Simulation summary

HSE06 predicts that a neutral Ba interstitial (Ba_i) in BaTl2Cr2O8 in R-3m, rhombohedral (26-atom cell) (remark: doubtful) has a calculated widest gap near the Fermi level of 1.625 eV.
MACE-MPA-0 (machine-learned potential) predicts that a neutral Cd-site vacancy (VCd) (site 1 of 3) in Cd3Zn3STe5 in P1, triclinic (24-atom cell, from the pure elements) has a formation energy of 1.9 eV.
r2SCAN gives CsCl-type zirconium cobalt (remark: not the ground state) a lattice constant a of 3.207 Å, a density of 7.558 g/cm³, a mean distance to the nearest neighbour of 2.778 Å and a shortest distance between two atoms of 2.778 Å. When it is measured, a = 3.196 Å (X-ray diffraction) and the density is 7.7 g/cm³.
AM05 gives Ni2AuSn4 in R-3m a density of states within about 0.4 eV of the Fermi level of 0.382 states/eV per atom.
PBEsol gives KAlSeS in C2, monoclinic a mean electron effective mass of 0.29 electron masses.
HISS gives a substitutional Si impurity at the Ga site (SiGa) in Cu6ZnGa in P-6m2, hexagonal (1 in 6) a density of states within about 0.4 eV of the Fermi level of 0.220 states/eV per atom.
HSE06 gives Fe2S3 (iron(III) sulfide) in R-3c, rhombohedral (remark: doubtful) a calculated band gap of 0.7 eV.
r2SCAN predicts that Nb8FeCo7Si8 in Fmm2, orthorhombic (close pair) has an interaction energy of the pair (negative for attraction) of 0.103 eV.
r2SCAN gives a neutral Sn-site vacancy (VSn) (site 1 of 4) in ZrMn6GaSn5 in P-6m2, hexagonal (39-atom cell) a density of states within about 0.4 eV of the Fermi level of 0.621 states/eV per atom, a spin polarisation near the Fermi level of -36.27 % and a largest spin moment on one atom of 3.828 μB.
HSE06 predicts that a substitutional Cs impurity at the Fr site (CsFr) in FrLiMgTe2 in I-4m2, tetragonal (1 in 5) has a lattice constant a of 4.663 Å, a lattice constant c of 15.95 Å, a mean distance from the doped site to its 8 nearest neighbours of 4.077 Å and a change in volume per atom of -0.428 %.
r2SCAN predicts that a neutral Ru-on-Cu antisite defect (RuCu) in Ru2PtCuAl2 in Cmmm, orthorhombic (24-atom cell) has a density of states within about 0.4 eV of the Fermi level of 0.695 states/eV per atom.
PET-OMAD-S (machine-learned potential) gives BaCaRh6Ge4 in P6/mmm, hexagonal a highest zone-centre vibration of the computed cell of 388.9 cm⁻¹.
HSE06 predicts that Hf2RuAl3 in P63/mmc, hexagonal has a calculated band gap of 0.0 eV.
PBEsol predicts that Ga2AlAsTe3 in Cm, monoclinic has a bulk modulus of 41 GPa.
r2SCAN predicts that a neutral Ga vacancy (site 3 of 4) in Ga2PAs in Pmc21 (32-atom cell) has a mean outward shift of the defect site's first shell of neighbours of -0.131 Å and a largest shift of a host atom of 0.224 Å.
optB88-vdW predicts that a SrSb2(110) slab in P21/m, monoclinic (12.7 Å film) has a density of states within about 0.2 eV of the Fermi level of 0.484 states/eV per atom.
r2SCAN gives a substitutional Ge impurity at the Ag site (GeAg) in orthorhombic silver aluminate (1 in 8) a lattice constant a of 5.531 Å, a lattice constant b of 7.105 Å, a lattice constant c of 5.191 Å, a mean distance from the doped site to its 4 nearest neighbours of 2.256 Å and a change in volume per atom of -0.048 %.
WC gives a neutral Ag-site vacancy (VAg) (site 1 of 5) in Ag5In3 in P3m1, trigonal (32-atom cell, Ag-rich) (remark: doubtful: it includes the strain energy of another functional's geometry) a formation energy of 0.8 eV.
HSE06 gives Sc2IrO6 in P42/mnm, tetragonal a density of states within about 0.4 eV of the Fermi level of 0.265 states/eV per atom.
HSE06 predicts that the (10-10) surface of YPo in Fm-3m (7.6 Å film) has a work function of 3.6 eV.
HSE06 predicts that an isolated sheet of MnNi2S6 in C2/m, monoclinic (1 layer) has a largest spin moment on one atom of 3.316 μB.
r2SCAN gives a substitutional Ni impurity at the Si site (NiSi) in CaRhSi in P4/nmm, tetragonal (1 in 8) a substitution energy of 1.9 eV.
PBEsol gives a K5AuCl4(010) slab in C2/m, monoclinic (4.4 Å film) a surface energy of 0.2 J/m².
r2SCAN predicts that a neutral Ge-site vacancy (VGe) in Y6Ge2SbSe3 in P-1, triclinic (36-atom cell) has a density of states within about 0.4 eV of the Fermi level of 0.291 states/eV per atom.
GAM gives Pd3Au2In3 in P63/mcm, hexagonal a density of states within about 0.4 eV of the Fermi level of 0.415 states/eV per atom.
LDA predicts that a Ba2ZnSn(110) slab in Fm-3m, cubic (8.7 Å film) (remark: doubtful: it includes the strain energy of another functional's geometry) has a surface energy of 0.6 J/m².
PBEsol predicts that CuAlF6 in R-3, rhombohedral has an elastic constant C33 of 142.0 GPa, an elastic constant C44 of 75.04 GPa, a Poisson's ratio (Hill average) of 0.129, a longitudinal speed of sound in a polycrystal of 5.521 km/s, a transverse speed of sound in a polycrystal of 3.604 km/s and an elastic Debye temperature of 530.9 K.
PBEsol gives TaTi3V6Cu2 in R3m, rhombohedral a density of states within about 0.4 eV of the Fermi level of 1.175 states/eV per atom and an energy of mixing from Ti2V3Cu and Ta2V3Cu in the R-3m structure of 2.704 meV/atom.
SOGGA11 predicts that a neutral Si-site vacancy (VSi) (site 5 of 5) in Ge6Si5C3 in Cm, monoclinic (28-atom cell) has a density of states within about 0.4 eV of the Fermi level of 0.162 states/eV per atom.
N12 gives HfTaGe in I4/mmm, tetragonal a density of states within about 0.4 eV of the Fermi level of 0.472 states/eV per atom.
HSE06 predicts that a substitutional Ca impurity at the Sr site (CaSr) in BaSrPtZn in R3m, rhombohedral (1 in 7) has a substitution energy of 0.0 eV.
PET-MAD-S 1.6 (machine-learned potential) gives a neutral Zn-site vacancy (VZn) (site 2 of 5) in CdZn5S5Se in Cm, monoclinic (36-atom cell, from the pure elements) a formation energy of 4.3 eV.